DFT results

Al1 In1 O3 (R-3, No. 148) by WC → volume per atom 10.6 Å3/atom
SnSi3Ge4 (P-4m2) by GFN1-xTB (tight binding) → volume per atom 24.2 Å3/atom
Cu1 Ni1 (Cmmm, No. 65) by SevenNet-0 (machine-learned potential) → volume per atom 11.3 Å3/atom
Ge1 Sb8 Si5 (Pm, No. 6) by MACE-MPA-0 (machine-learned potential) → volume per atom 32.5 Å3/atom
Al1 B1 N1 P1 (P-6m2, No. 187), under uniaxial strain of -4.5% in the [11-20] direction by PET-MAD-S 1.6+D3(BJ) (machine-learned potential) → volume per atom 13.9 Å3/atom
Ta (Im-3m), at 12 GPa by GGA-PBEsol → volume per atom 16.8 Å3/atom [lab value: Ta (Im-3m) at ambient pressure: volume = 18.01 Å³/atom (diffraction)]
Al11 Ni1 Ta4 (C222, No. 21), (001) plane strained biaxially by +1% by LDA → volume per atom 15.3 Å3/atom
C1 Ge1 (P63/mmc, No. 194), pressure: 1.5 GPa by LDA → volume per atom 14.9 Å3/atom
Pb6 S5 Se1 (P-3m1, No. 164) by r²SCAN → volume per atom 27.1 Å3/atom
Mo1 Nb4 W3 (Pm, No. 6), (001) plane strained biaxially by -4.5% by PET-MAD-S 1.6 (machine-learned potential) → volume per atom 16.2 Å3/atom
Mo2S3Se (P21/m), +1.5% uniaxial strain along [010] by GFN1-xTB (tight binding) (remark: doubtful: it relaxed to a cell whose proportions differ from the given one's by over 8%) → volume per atom 18.7 Å3/atom
CrBr2 (P-1), +1% biaxial strain in the (001) plane by PBE+D3(BJ) → volume per atom 26.0 Å3/atom
Cd2 S2 Se1 Zn1 (Imm2, No. 44) by Stillinger-Weber (force field) → volume per atom 24.1 Å3/atom
Bi1 Li1 Se2 (P4mm, No. 99) by PET-MAD-S 1.6 (machine-learned potential) → volume per atom 25.4 Å3/atom
Ga2CS (P3m1), +2% biaxial strain in the (0001) plane by r²SCAN → volume per atom 16.6 Å3/atom
SnSiC2 (R3m) by GGA-PBE → volume per atom 13.9 Å3/atom
wurtzite AlN (P63mc), -0.5% uniaxial strain along [0001] by MEAM (force field) → volume per atom 10.4 Å3/atom [lab value: unstrained AlN (P63mc): volume = 10.43 Å³/atom (diffraction)]
Au7 Rb4 Sn2 (R-3m, No. 166) by PET-OMAD-S (machine-learned potential) → volume per atom 29.7 Å3/atom [lab value: volume = 29.88 Å³/atom (diffraction)]
HfC (P63mc) by LDA → volume per atom 13.7 Å3/atom
Sn3PbSe2Te2 (I4/mmm) by MACE-MPA-0 (machine-learned potential) → volume per atom 31.0 Å3/atom
Co1 In2 Li4 Zn1 (R3m, No. 160), (10-10) plane strained biaxially by +0.8% by WC → volume per atom 15.5 Å3/atom
Mo1 S4 Sn1 (Cmmm, No. 65) by GGA-PBEsol → volume per atom 20.8 Å3/atom
C2 Ta1 V1 (P63mc, No. 186), pressure: 5 GPa by GGA-PBEsol → volume per atom 11.7 Å3/atom
Al1 La2 O6 Ru1 (I4/m, No. 87), under uniaxial strain of +1.2% in the [001] direction by MACE-MPA-0 (machine-learned potential) → volume per atom 12.0 Å3/atom
As3 Ga6 N1 P1 Sb1 (Cm, No. 8) by MACE-MPA-0 (machine-learned potential) → volume per atom 21.8 Å3/atom
Mo1 S2 Se4 Sn2 (P-3m1, No. 164), pressure: 4.5 GPa by rev-vdW-DF2 → volume per atom 21.0 Å3/atom
chalcopyrite AgGaSe2 (I-42d) by GGA-PBEsol → volume per atom 24.5 Å3/atom [lab value: volume = 24.42 Å³/atom (diffraction)]
Ag2 K1 P1 S4 (I-42m, No. 121) by PET-OMat-S (machine-learned potential) → volume per atom 23.4 Å3/atom [lab value: volume = 22.56 Å³/atom (diffraction)]
Rb2YTe2F (Cmmm) by PET-MAD-S 1.6 (machine-learned potential) → volume per atom 33.4 Å3/atom
Pb2TiNbO6 (P4/mmm) by GGA-PBEsol → volume per atom 12.6 Å3/atom
Se5 Te4 (P1, No. 1), (100) plane strained biaxially by -1.5% by GGA-PBEsol → volume per atom 27.2 Å3/atom
Ga3 In1 S1 Se3 (P3m1, No. 156), under uniaxial strain of +3% in the [1-100] direction by vdW-DF2 → volume per atom 29.4 Å3/atom